Computed values

KCu2F5 (space group C2/c) was studied in HSE, where its maximum absolute local magnetic moment on Cu (atomic-sphere integration) equals 0.82 Bohr magnetons.

CaNiMoO(PO4)2 (space group Pnma) was studied in HSE, where its maximum absolute local magnetic moment on Ni (atomic-sphere integration) equals 1.71 Bohr magnetons and its maximum absolute local magnetic moment on Mo (atomic-sphere integration) equals 0.94 Bohr magnetons.

Ca2V3O8 (space group P63) was studied in HSE, where its maximum absolute local magnetic moment on V (atomic-sphere integration) equals 0.76 Bohr magnetons.

LiAg$_{3}$Mn$_{2}$O$_{6}$ (space group C2/m) was studied in HSE, where its maximum absolute local magnetic moment on Mn (atomic-sphere integration) equals 2.69 Bohr magnetons.

Within HSE, clinopyroxene CaFeGe$_{2}$O$_{6}$ is found to have a maximum absolute local magnetic moment on Fe (atomic-sphere integration) of 3.48 Bohr magnetons. In the lab, CaFeGe2O6 (C2/c) shows an ordered moment of 4.4 μB (for Fe, 4 K, neutron powder diffraction).

CuFe$_{2}$(PO$_{4}$)$_{3}$ (space group R$\bar{3}$c) was studied in HSE, where its maximum absolute local magnetic moment on Fe (atomic-sphere integration) equals 4.00 Bohr magnetons and its maximum absolute local magnetic moment on Cu (atomic-sphere integration) equals 1.03 Bohr magnetons.

CaCu$_{2}$F$_{6}$ (space group C2/m) was studied in HSE, where its maximum absolute local magnetic moment on Cu (atomic-sphere integration) equals 0.82 Bohr magnetons.

Within HSE, Ba$_{2}$Nd$_{2}$Fe$_{4}$O$_{11}$ (space group Cmmm) (remark: 4f moments left out) is found to have a maximum absolute local magnetic moment on Fe (atomic-sphere integration) of 3.90 Bohr magnetons.

K$_{3}$AgMn$_{2}$Br$_{9}$ (space group P$\bar{3}$m1) was studied in HSE, where its maximum absolute local magnetic moment on Mn (atomic-sphere integration) equals 4.38 Bohr magnetons and its maximum absolute local magnetic moment on Ag (atomic-sphere integration) equals 0.13 Bohr magnetons.

Sr$_{8}$CoFe$_{7}$O$_{24}$ (space group Pm$\bar{3}$m) was studied in HSE, where its maximum absolute local magnetic moment on Fe (atomic-sphere integration) equals 3.55 Bohr magnetons and its maximum absolute local magnetic moment on Co (atomic-sphere integration) equals 2.90 Bohr magnetons.

Within HSE, MnGaBr$_{2}$F (space group P4/mmm) is found to have a maximum absolute local magnetic moment on Mn (atomic-sphere integration) of 4.06 Bohr magnetons.

Within HSE, Ba$_{2}$V$_{5}$O$_{9}$ (space group P4/mmm) is found to have a maximum absolute local magnetic moment on V (atomic-sphere integration) of 1.41 Bohr magnetons.

Sr3RuN3 (space group Cmcm) was studied in HSE, where its maximum absolute local magnetic moment on Ru (atomic-sphere integration) equals 0.43 Bohr magnetons and its maximum absolute local magnetic moment on N (atomic-sphere integration) equals 0.13 Bohr magnetons.

Within HSE, Rb$_{3}$WF$_{6}$ (space group P4/mnc) is found to have a maximum absolute local magnetic moment on W (atomic-sphere integration) of 1.50 Bohr magnetons.

Within HSE, Cs$_{3}$Ag$_{2}$VCl$_{9}$ (space group P$\bar{3}$m1) is found to have a maximum absolute local magnetic moment on V (atomic-sphere integration) of 1.77 Bohr magnetons, a maximum absolute local magnetic moment on Ag (atomic-sphere integration) of 0.19 Bohr magnetons and a maximum absolute local magnetic moment on Cl (atomic-sphere integration) of 0.15 Bohr magnetons.

Within HSE, Ac$_{3}$Ni$_{2}$AlO$_{9}$ (space group P$\bar{3}$m1) is found to have a maximum absolute local magnetic moment on Ni (atomic-sphere integration) of 1.21 Bohr magnetons and a maximum absolute local magnetic moment on O (atomic-sphere integration) of 0.18 Bohr magnetons.

CrSb$_{2}$F$_{12}$ (space group P$\bar{1}$) was studied in HSE, where its maximum absolute local magnetic moment on Cr (atomic-sphere integration) equals 3.18 Bohr magnetons.

CsNiPdF$_{6}$ (space group C2) was studied in HSE, where its maximum absolute local magnetic moment on Ni (atomic-sphere integration) equals 1.75 Bohr magnetons, its maximum absolute local magnetic moment on Pd (atomic-sphere integration) equals 0.62 Bohr magnetons and its maximum absolute local magnetic moment on F (atomic-sphere integration) equals 0.15 Bohr magnetons.

Within HSE, Ba$_{4}$Nb$_{2}$TcO$_{12}$ (space group R3m) is found to have a maximum absolute local magnetic moment on Tc (atomic-sphere integration) of 0.45 Bohr magnetons.

Within HSE, Lu$_{5}$Os$_{2}$O$_{12}$ (space group C2/m) is found to have a maximum absolute local magnetic moment on Os (atomic-sphere integration) of 0.75 Bohr magnetons and a maximum absolute local magnetic moment on O (atomic-sphere integration) of 0.12 Bohr magnetons.

Within HSE, TlMgRuF$_{6}$ (space group Cm) is found to have a maximum absolute local magnetic moment on Ru (atomic-sphere integration) of 0.66 Bohr magnetons.

Within HSE, BaNi$_{3}$V$_{2}$O$_{8}$(OH)$_{2}$ (space group R$\bar{3}$m) is found to have a maximum absolute local magnetic moment on Ni (atomic-sphere integration) of 1.68 Bohr magnetons.

Within HSE, K$_{3}$TiBr$_{6}$ (space group P2$_{1}$/c) is found to have a maximum absolute local magnetic moment on Ti (atomic-sphere integration) of 0.87 Bohr magnetons.

Within HSE, CoGeAsO$_{6}$ (space group C2/c) is found to have a maximum absolute local magnetic moment on Co (atomic-sphere integration) of 3.17 Bohr magnetons.